First-principles data

AgNCO (#160) (on the lattice of NaNCO) was studied in PBEsol, where its hole effective mass (harmonic mean over directions) equals 1.147 m_e.
Within LAK, nitratine (NaNO3) (R-3c) is found to have a mean atomic volume of 11.6 Å³/atom. In experiments on it, the volume is 12.48 Å³/atom (293 K, diffraction).